First-principles data

Calculations on Ni2MgLiB2 (space group No. 180) (ISPIN = 1) with r2SCAN meta-GGA yield a shear modulus of 61 GPa and an E-modulus of 160 GPa. With r2SCAN meta-GGA, we obtain for WCdBa2O6 (space group No. 87) an E_f of -2.64 eV atom⁻¹. With DFT (PBE), we obtain for LaGeSi (space group No. 63) an E_f of -0.54 eV atom⁻¹. Calculations on VMgF4 (space group No. 65) with r²SCAN+U yield a cell volume per atom of 11.7 Å^3/atom. With r²SCAN+U+rVV10, we obtain for Fe2NaO4 (space group No. 2) a cell volume per atom of 11.9 Å^3/atom. With HSE06 hybrid DFT, we obtain for CoAgS2 (space group No. 160) a calculated bandgap of 1.39 eV. With r²SCAN fit to orders, Monte Carlo, we obtain for AgMn2Li4As3 (space group No. 44) (transition: Curie) a Curie temperature from exchange parameters fitted to energies of magnetic configurations of 361 K. Calculations on HfCuTlSe3 (space group No. 63) with r²SCAN+rVV10 yield a magnetic moment per atom of 0.00 Bohr magnetons per atom. With r²SCAN linear response, we obtain for RbNiFeF6 (space group F-43m) (transition: Curie) a Weiss temperature from linear-response exchange parameters of -287 K, a width of the magnon spectrum calculated by linear response of 131 meV and a Dsw (linear response) of 438 meV Å². Calculations on dysprosium orthotantalate (space group No. 13) with r2SCAN meta-GGA yield a cell volume per atom of 12.2 Å^3/atom. Experiment gives DyTaO4 (P2/c) a volume of 12.36 Å³/atom (diffraction). With r²SCAN+D4, we obtain for As2TeSeS (space group No. 1) a magnetic moment per atom of 0.00 Bohr magnetons per atom. Calculations on Cu2AgCsSe2 (space group No. 12) (ISPIN = 1) with DFT (PBE) yield an E_f of -0.47 eV atom⁻¹. With r²SCAN+U, we obtain for TiKO2 (space group No. 166) a density of 3.81 g/cm3 and a signed distance to the hull of all other phases (positive above) of 5 meV/atom. With r2SCAN meta-GGA, we obtain for Na5IO6 (space group No. 12) a cell volume per atom of 12.2 Å^3/atom. With HSE06 hybrid DFT, we obtain for titanium nitride fluoride (space group No. 129) a magnetic moment per atom of 0.00 Bohr magnetons per atom. Calculations on CaCdSi2O8H4 (space group No. 1) with r2SCAN meta-GGA yield an E_f of -2.13 eV atom⁻¹. With r²SCAN+rVV10, we obtain for FeLiTe2 (space group No. 122) an E_f of -0.42 eV atom⁻¹. Calculations on CsCl-type BeTi (ISPIN = 1) with r2SCAN meta-GGA yield a cell volume per atom of 12.6 Å^3/atom. Calculations on Ba4TiReO8 (space group Cmmm) with r2SCAN meta-GGA yield a density of 7.00 g/cm3, a signed distance to the hull of all other phases (positive above) of 23 meV/atom and a cohesive energy (E_coh) of 5.97 eV atom⁻¹. Calculations on Cs4CaCdSe4 (space group Pban) with r²SCAN+rVV10 yield a cell volume per atom of 39.0 Å^3/atom. With r²SCAN+rVV10, we obtain for Th2BrCl7 (space group No. 44) a calculated bandgap of 1.92 eV. Calculations on MoMn3O6 (space group No. 166) with r²SCAN+U yield a magnetic moment per atom of 0.00 Bohr magnetons per atom. Calculations on NiCuLa2O6 (space group No. 148) with r2SCAN meta-GGA yield an E_f of -2.38 eV atom⁻¹. With G0W0 from r²SCAN, before the exciton, we obtain for Li3AlP2 (space group Ibam) a calculated fundamental gap from G0W0 without electron–hole interaction of 2.66 eV.